First-principles data

r2SCAN run on AgKBr₂ (P3̄m1) finished: mass density = 4.342 g/cm³, average distance from each atom to its closest neighbor = 3.013 Å, lattice parameter a = 4.292 Å, unit cell dimension c = 7.354 Å, ⟨d⟩ from the Br site to its 6 NNs = 3.093 Å
r2SCAN run on Sc2PbSnO6 (P4/mmm) finished: mass density = 6.022 g/cm³, average distance from each atom to its closest neighbor = 2.136 Å, lattice parameter a = 4.141 Å, unit cell dimension c = 8.232 Å, ⟨d⟩ from the Sc site to its 12 NNs = 2.936 Å
PBEsol run on ZrHfSi₂O₈ (I4̄m2) finished: mass density = 5.811 g/cm³, average distance from each atom to its closest neighbor = 1.713 Å, lattice parameter a = 6.590 Å, unit cell dimension c = 5.973 Å, ⟨d⟩ from the Zr site to its 8 NNs = 2.194 Å
PBE run on L10 CuAu, -1% biaxial strain parallel to (001) finished: mass density = 14.47 g/cm³, average distance from each atom to its closest neighbor = 2.722 Å, shortest Cu nearest-neighbour distance = 2.722 Å; vs experiment: unstrained CuAu (tetra-auricupride, P4/mmm): density = 15.03 g/cm³
PBE run on PtCo (Pm3̄m) finished: mass density = 15.36 g/cm³, average distance from each atom to its closest neighbor = 2.613 Å, lattice parameter a = 3.017 Å, ⟨d⟩ from the Pt site to its 8 NNs = 2.613 Å; vs experiment: PtCo (P4/mmm): density = 15.5 g/cm³ (equiatomic permanent-magnet alloy)
PBEsol run on SnZn₂SiO₆ (R3) finished: mass density = 6.090 g/cm³, average distance from each atom to its closest neighbor = 1.876 Å, lattice parameter a = 5.078 Å, unit cell dimension c = 13.69 Å, ⟨d⟩ from the Zn site to its 6 NNs = 2.158 Å
PBE run on SnO₂ (Cc) finished: mass density = 3.622 g/cm³, average distance from each atom to its closest neighbor = 1.955 Å, lattice parameter a = 5.738 Å, b-axis lattice constant = 10.07 Å, unit cell dimension c = 9.562 Å, lattice parameter β (conventional cell) = 90.52 degrees; vs experiment: SnO2 (cassiterite, P42/mnm): density = 6.99 g/cm³ (pure material)
PBE run on TaNbTi₂Si₄ (Pmmm) finished: mass density = 6.519 g/cm³, average distance from each atom to its closest neighbor = 2.581 Å, lattice parameter a = 3.578 Å, b-axis lattice constant = 4.553 Å, unit cell dimension c = 7.535 Å, ⟨d⟩ from the Ta site to its 12 NNs = 2.838 Å
PBE run on MnZnH4 (Cmmm) finished: mass density = 4.261 g/cm³, average distance from each atom to its closest neighbor = 1.756 Å, lattice parameter a = 6.023 Å, b-axis lattice constant = 6.066 Å, unit cell dimension c = 2.653 Å, ⟨d⟩ from the H site to its 3 NNs = 1.804 Å
r2SCAN run on Y2AsTe2S (P-3m1) finished: mass density = 5.840 g/cm³, average distance from each atom to its closest neighbor = 2.887 Å, lattice parameter a = 3.963 Å, unit cell dimension c = 11.29 Å, ⟨d⟩ from the As site to its 6 NNs = 3.038 Å
PBE run on Ta₂CaSrO₆ (I4̄2m) finished: mass density = 7.449 g/cm³, average distance from each atom to its closest neighbor = 2.150 Å, lattice parameter a = 5.667 Å, unit cell dimension c = 8.130 Å, ⟨d⟩ from the Ta site to its 6 NNs = 2.035 Å
PBE run on hcp Ir finished: mass density = 21.89 g/cm³, average distance from each atom to its closest neighbor = 2.736 Å, lattice parameter a = 2.749 Å, unit cell dimension c = 4.456 Å, ⟨d⟩ from the Ir site to its 12 NNs = 2.742 Å; vs experiment: Ir (ccp, Fm-3m): density = 22.65 g/cm³ (293 K)
PBEsol run on CrBaSb₂ (I4/mmm) finished: mass density = 6.286 g/cm³, average distance from each atom to its closest neighbor = 2.983 Å, lattice parameter a = 4.313 Å, unit cell dimension c = 24.59 Å, ⟨d⟩ from the Cr site to its 4 NNs = 2.700 Å
PBE run on Zn₂MgTe₃ (P3m1) finished: mass density = 4.774 g/cm³, average distance from each atom to its closest neighbor = 2.701 Å, lattice parameter a = 4.433 Å, unit cell dimension c = 21.99 Å, ⟨d⟩ from the Te site to its 4 NNs = 2.727 Å
r2SCAN run on TaHfSi₃Ge (Cm) finished: mass density = 8.981 g/cm³, average distance from each atom to its closest neighbor = 2.547 Å, lattice parameter a = 7.261 Å, b-axis lattice constant = 7.253 Å, unit cell dimension c = 7.477 Å, lattice parameter β (conventional cell) = 104.1 degrees
PBE run on NbWTa (P3m1) finished: mass density = 14.11 g/cm³, average distance from each atom to its closest neighbor = 2.753 Å, lattice parameter a = 3.096 Å, unit cell dimension c = 6.490 Å, ⟨d⟩ from the Nb site to its 12 NNs = 2.963 Å
PBE run on Cd8S2Se3Te3 (Pmm2) finished: mass density = 6.093 g/cm³, average distance from each atom to its closest neighbor = 2.725 Å, lattice parameter a = 3.947 Å, b-axis lattice constant = 7.928 Å, unit cell dimension c = 13.79 Å, d_avg (Cd site to first-shell neighbours) = 2.999 Å
PBEsol run on AlNiReLu (F4̄3m), +2.4% biaxial strain parallel to (001) finished: mass density = 11.80 g/cm³, average distance from each atom to its closest neighbor = 2.735 Å, shortest Al nearest-neighbour distance = 2.735 Å, longest Al–X distance (X = first-shell neighbor) = 2.735 Å, strain along the (001) plane normal = -2.748 %
PBEsol run on Ga₃Al₃P₂As₄ (Cm) finished: mass density = 4.113 g/cm³, average distance from each atom to its closest neighbor = 2.402 Å, lattice parameter a = 17.24 Å, b-axis lattice constant = 3.960 Å, unit cell dimension c = 7.920 Å, lattice parameter β (conventional cell) = 103.3 degrees
PBEsol run on B2 RuV finished: mass density = 9.623 g/cm³, average distance from each atom to its closest neighbor = 2.573 Å, lattice parameter a = 2.971 Å, ⟨d⟩ from the V site to its 8 NNs = 2.573 Å; vs experiment: a = 3.003 Å (polycrystal, X-ray diffraction)
PBEsol run on RuTa2NbO8 (Cmmm) finished: mass density = 8.311 g/cm³, average distance from each atom to its closest neighbor = 2.002 Å, lattice parameter a = 6.852 Å, b-axis lattice constant = 6.856 Å, unit cell dimension c = 5.817 Å, ⟨d⟩ from the Ta site to its 6 NNs = 2.015 Å
PBEsol run on In₃PAs₂ (I4̄m2) finished: mass density = 5.329 g/cm³, average distance from each atom to its closest neighbor = 2.598 Å, lattice parameter a = 4.262 Å, unit cell dimension c = 18.02 Å, ⟨d⟩ from the In site to its 4 NNs = 2.607 Å
PBE run on Hf4Si3Ge (P2/m) finished: mass density = 9.993 g/cm³, average distance from each atom to its closest neighbor = 2.715 Å, lattice parameter a = 4.887 Å, b-axis lattice constant = 3.916 Å, unit cell dimension c = 7.562 Å, lattice parameter β (conventional cell) = 90.27 degrees
r2SCAN run on fluorite-type ScH2 (Fm-3m) finished: mass density = 2.872 g/cm³, average distance from each atom to its closest neighbor = 2.066 Å, lattice parameter a = 4.771 Å, ⟨d⟩ from the Sc site to its 8 NNs = 2.066 Å; vs experiment: density = 2.851 g/cm³ (CaF2 type, 298 K), a = 4.783 Å (fluorite type)
r2SCAN run on Cu₂PbS₂ (I4/mmm) finished: mass density = 7.392 g/cm³, average distance from each atom to its closest neighbor = 2.541 Å, lattice parameter a = 3.725 Å, unit cell dimension c = 12.90 Å, ⟨d⟩ from the Pb site to its 8 NNs = 3.151 Å
PBE run on GeSn₂N₄ (Pm) finished: mass density = 5.633 g/cm³, average distance from each atom to its closest neighbor = 1.956 Å, lattice parameter a = 8.575 Å, b-axis lattice constant = 3.342 Å, unit cell dimension c = 8.617 Å, lattice parameter β (conventional cell) = 119.1 degrees
PBEsol run on GeTi₂O₆ (C222) finished: mass density = 2.594 g/cm³, average distance from each atom to its closest neighbor = 1.770 Å, lattice parameter a = 5.658 Å, b-axis lattice constant = 9.687 Å, unit cell dimension c = 6.174 Å, ⟨d⟩ from the Ti site to its 4 NNs = 1.804 Å
PBEsol run on Zn₃SnO₄ (Cm) finished: mass density = 6.025 g/cm³, average distance from each atom to its closest neighbor = 1.992 Å, lattice parameter a = 12.24 Å, b-axis lattice constant = 3.353 Å, unit cell dimension c = 5.509 Å, lattice parameter β (conventional cell) = 112.5 degrees
rev-vdW-DF2 run on BN (F-43m) finished: mass density = 3.474 g/cm³, average distance from each atom to its closest neighbor = 1.568 Å, lattice parameter a = 3.620 Å, minimum nearest-neighbour distance for B = 1.568 Å; vs experiment: density = 3.4863 g/cm³ (cubic, zinc blende, X-ray diffraction), a = 3.616 Å (zincblende, X-ray powder diffraction)
PBE run on ordered Zr₀.₅Ti₀.₅Si (P6̄m2) finished: mass density = 4.511 g/cm³, average distance from each atom to its closest neighbor = 2.554 Å, lattice parameter a = 3.934 Å, unit cell dimension c = 5.364 Å, d_avg (Si site to first-shell neighbours) = 2.468 Å
LDA run on Tl2Zn3N2Te (P6/mmm) finished: mass density = 6.579 g/cm³, average distance from each atom to its closest neighbor = 2.286 Å, lattice parameter a = 6.133 Å, unit cell dimension c = 5.893 Å, ⟨d⟩ from the Tl site to its 14 NNs = 3.412 Å
PBEsol run on CoCs₂S₂ (Ibam) finished: mass density = 4.349 g/cm³, average distance from each atom to its closest neighbor = 2.696 Å, lattice parameter a = 7.249 Å, b-axis lattice constant = 13.66 Å, unit cell dimension c = 5.999 Å, ⟨d⟩ from the Co site to its 4 NNs = 2.270 Å